DFT results

Formula & Space group & Functional & Result & experiment \\
\hline
columbite-(Mn) (manganese niobate) & - & HSE06 & theoretical direct gap E_g^dir 3.46 eV & - \\
monoclinic HfGe2O6 & C2/c, #15 & HSE06 & theoretical direct gap E_g^dir 6.00 eV; theoretical band gap including spin-orbit coupling 5.99 eV; volumetric mass density 5.48 g/cm^3; energy relative to the most stable decomposition products 25 meV atom⁻¹ & - \\
edgarbaileyite (Hg6Si2O7) & - & HSE06 & theoretical direct gap E_g^dir 2.76 eV & - \\
sarcopside ferrous phosphate & - & r2SCAN+U & theoretical direct gap E_g^dir 3.25 eV & - \\
ZnSc2Se4 & Fd-3m & HSE06 & theoretical direct gap E_g^dir 1.01 eV & band gap 1.35 eV (powder, diffuse reflectance) \\
InAsS & Pnma & HSE06 & theoretical direct gap E_g^dir 1.61 eV & - \\
rhombohedral NiGeO3 & R-3, #148 & HSE06 & theoretical direct gap E_g^dir 4.86 eV; theoretical band gap including spin-orbit coupling 4.75 eV & - \\
K2NaInAs2 & Ibam & HSE06 & theoretical direct gap E_g^dir 1.42 eV & - \\